DFT results

| formula | space group | case | functional | remark | result | experiment |
|---|---|---|---|---|---|---|
| Ca4Zr3O10 | I4/mmm | - | DFT-PBEsol | - | me* 0.52 m_0 | - |
| LuNdO2 | R-3m | - | SevenNet-0 (machine-learned potential) | - | frequency of the lowest Γ-point optical mode (negative values denote imaginary frequencies) 84.02 cm⁻¹ | - |
| Hf3ZrO8 | P-42m | - | DFT-PBEsol | without LO-TO splitting | top zone-centre optical mode 718 cm⁻¹ | - |
| ZrTaSnS6 | Cm | +0.5% biaxial strain in the (001) plane | r²SCAN+D3(BJ) | - | density of states N(E) averaged over approximately EF ± 0.2 eV 0.256 states/eV per atom; elastic strain energy 0.252 meV atom⁻¹; mean in-plane normal stress in the tension-positive convention 0.413 GPa | - |
| Ga4Al2AsSb5 | C2 | - | DFT-PBEsol | - | volume per atom 27.7 Å^3/atom | - |
| Sr2IrH5 | I4mm | - | DFT (LDA) | - | ΔHf -0.84 eV/atom | - |
| HfFe4Zr | F-43m | ε_[001] = -2%, uniaxial | DFT (LDA) | doubtful | magnetocrystalline anisotropy per atom (positive favours an easy axis over an easy plane) -0.035 meV atom⁻¹; magnetocrystalline anisotropy energy density (positive for an easy axis) -0.430 MJ/m³; orbital magnetic moment μL of the most magnetic species 0.058 μB; elastic strain energy 1.807 meV atom⁻¹; tension-positive uniaxial stress -2.564 GPa | - |
| InSb | Cmcm | - | PET-MAD-S 1.6 (machine-learned potential) | - | volume per atom 28.7 Å^3/atom | InSb (F-43m): volume 34.12 Å³/atom (diffraction) |
| SnPtSe4 | Imma | - | DFT-r2SCAN | - | me* 0.36 m_0 | - |
| RbUF6 | R-3 | - | DFT-r2SCAN | doubtful | frequency of the lowest Γ-point optical mode (negative values denote imaginary frequencies) 72.45 cm⁻¹ | - |
| InSc4N5 | I4/m | biaxially strained by +1.5% in the (001) plane, cell otherwise fixed | PET-OMat-S (machine-learned potential) | - | elastic strain energy 6.912 meV atom⁻¹; mean in-plane normal stress in the tension-positive convention 6.014 GPa | - |
| W2GaC | P63/mmc | - | DFT-r2SCAN | - | volume per atom 13.3 Å^3/atom | - |
| WCo3 | P-6m2 | - | DFT-r2SCAN | doubtful | volume per atom 12.3 Å^3/atom | WCo3 (P63/mmc): volume 11.69 Å³/atom (diffraction) |
| Sc5Sb4Se | Immm | - | DFT-PBEsol | - | volume per atom 23.6 Å^3/atom | - |
| BeMg2Te2Se | Cm | - | PBEsol+U | - | calculated band gap 1.55 eV | - |
| Ru2FeAl | Fm-3m | - | DFT-HSE06 | not the ground state | density of states N(E) averaged over approximately EF ± 0.2 eV 0.545 states/eV per atom; spin polarization near the Fermi level 69.07 %; largest atomic spin magnetic moment 3.393 μB | - |
| HfZrIr2Co2In2 | P-4m2 | -2.4% biaxial strain parallel to (001) | DFT-PBEsol | - | volume per atom 15.8 Å^3/atom | - |
| TiTa2S2Se4 | P3m1 | - | rev-vdW-DF2 | - | volume per atom 21.6 Å^3/atom | - |
| α-manganese sulfate | - | -1.2% biaxial strain parallel to (001) | PBEsol+U | - | largest atomic spin magnetic moment 4.700 μB | MnSO4 (Cmcm): ordered moment 4.8 μB (for Mn, at 4.2 K, by neutron diffraction, on a polycrystal) |
| C28H18N2O2 | P21/c | at 3 GPa | rVV10 | without LO-TO splitting | top zone-centre optical mode 3396 cm⁻¹ | C28H18N2O2 (P21/c) at ambient pressure: highest zone-centre phonon 3376 cm⁻¹ (powder, infrared absorption in KBr) |
| Pd5Bi | Cmme | ε_[100] = +1.5%, uniaxial | DFT-PBEsol | - | density of states N(E) averaged over approximately EF ± 0.4 eV 0.783 states/eV per atom; elastic strain energy 1.283 meV atom⁻¹; tension-positive uniaxial stress 1.655 GPa | - |
| PdAu2Sn4 | R-3m | - | HSE12s | - | calculated band gap 0.00 eV | - |
| Zr3TiSb2As2 | P3m1 | P3m1 ordering, 20% unlike pairs | PET-MAD-S 1.6 (machine-learned potential) | - | volume per atom 21.6 Å^3/atom | - |
| C20H18 | C2 | at 1.5 GPa | rVV10 | - | volume per atom 8.0 Å^3/atom | C20H18 (C2) at ambient pressure: volume 9.16 Å³/atom (130 K, diffraction) |